Compound & Symmetry & Case & experiment & Functional & Result \\
\hline
ZrMoC2 & P3m1 & - & - & r²SCAN & density of states within about 0.2 eV of the Fermi level 0.406 states/eV per atom \\
face-centered cubic platinum & - & (001) biaxial strain, ε = -0.5% & - & PET-OMAD-S (machine-learned potential) & energy relative to the unstrained cell 0.285 meV/atom; mean in-plane stress, positive in tension -0.661 GPa \\
Ga4Te3Se & P-3m1 & P-3m1 ordered phase, 0% dissimilar pairs & - & r2SCAN+D3(BJ) & energy of formation -0.5 eV per atom \\
cubic tin telluride & - & (110) biaxial strain, ε = +2% & unstrained SnTe (Fm-3m): volume = 31.45 Å³/atom (diffraction) & PET-MAD-S 1.6 (machine-learned potential) & volume 33 Å³ per atom \\